Calculated properties

r²SCAN gives BaCu2O2 [I41/amd] a cell volume per atom of 16.5 Å³ per atom. Experiment gives it a volume of 16.48 Å³/atom (diffraction).
r²SCAN gives the (01-12) surface of Pd3Te2 [R32] a γ_surf of 0.62 J/m².
r²SCAN gives Fe2Co13 [P-1] a highest magnetic moment on any atom of 2.91 μB, a μ0M of 2.08 T, an unsigned degree of spin polarisation at EF of 61 % and a FM stabilisation energy against the most favourable competing order of 81 meV per magnetic atom.
r²SCAN predicts that YTc4Ge2 [P42/mnm] has a ΔHf of -0.43 eV/atom.
r2SCAN+U predicts that PtTi4O10 [P42/mnm] has a theoretical Eg of 1.31 eV.
r²SCAN gives sodium zirconium oxide [C2/c] a total magnetic moment per atom of 0.00 μB/atom.
r2SCAN+rVV10 predicts that KNa(HNO3)4(NO3)2 [P1] has a ρ_calc of 2.03 g/cm3, an energy above the lowest-energy combination of other phases of 20 meV per atom and a cohesive energy of 3.73 eV/atom.
r²SCAN gives SrCa2O3 [P-3m1] a ΔHf of -3.11 eV/atom.
r²SCAN gives CaRe9Ru50 [P-62m] a γ (most stable face and termination) of 0.58 J/m² and a work function of the most stable termination of the lowest-energy surface of 2.45 eV.
r²SCAN predicts that K2SeO3 [P-3m1] has a cell volume per atom of 19.1 Å³ per atom.
r²SCAN gives HfSiS [P4/nmm] a cell volume per atom of 16.6 Å³ per atom. In the lab, it shows a volume of 16.52 Å³/atom (diffraction).
r2SCAN+U gives Rb2CoTe3O12 [P4332] (remark: the magnetic order is undecided) a total magnetic moment per atom of 0.06 μB/atom.
r²SCAN predicts that Nb4MoSi3 [I4/mcm] has a shear modulus of elasticity of 117 GPa and a Young's modulus of 296 GPa.
r²SCAN predicts that Mn2CoAu [P4/nmm] has a total magnetic moment per atom of 0.00 μB/atom.
r2SCAN+rVV10 gives the (10-1) surface of YSb3Te6 [P21/m] a γ_surf of 0.24 J/m².
r²SCAN gives Nd2LuPt2 [R-3] a bulk elastic modulus of 75 GPa.